Q: What does HSE06 give for intermetallic RbGa3 in I-4m2?
A: The calculated band gap E_g is 0.57 eV.

Q: What does r²SCAN+U give for niobium molybdenum oxide (NbMoO4) in I41md?
A: The calculated band gap E_g is 1.57 eV.

Q: What does r²SCAN+rVV10 give for Zn2WTe2Cl4 in R3m?
A: The calculated band gap E_g is 1.18 eV.

Task: estimate the r2SCAN result for Li2CuS2 in P-4m2.
Answer: calculated band gap E_g 0.00 eV

Q: What does PBE give for K5Mn6Sb4As2 in I4/mmm?
A: The calculated band gap E_g is 0.00 eV.

Q: What does r2SCAN give for KLuHgF6 in P-6?
A: The calculated band gap E_g is 3.82 eV.

Q: What does r²SCANh give for NaLiSe in Pnma?
A: The calculated band gap E_g is 3.82 eV.

Q: What does DD-RSH-CAM with spin-orbit coupling give for sodium lithium mercury sulfide (NaLiHgS2) in P3m1?
A: The calculated band gap E_g is 2.23 eV.

Task: estimate the r²SCAN+D4 result for SCl4 in C2/m.
Answer: calculated band gap E_g 1.72 eV

Task: estimate the HSE06 result for post-perovskite NaMgF3.
Answer: calculated band gap E_g 9.25 eV

Q: What does HSE06 give for CsIO3 in R3m?
A: The calculated band gap E_g is 4.11 eV.
In experiments on it, the band gap is 4.2 eV (powder).

Q: What does r²SCAN+rVV10 give for cesium copper chloride (CsCuCl3) in R-3?
A: The calculated band gap E_g is 1.28 eV.
Measurements on CsCuCl3 (hexagonal, P6122) find an optical gap of 2.2 eV (film, 298 K, direct, UV-Vis Tauc plot).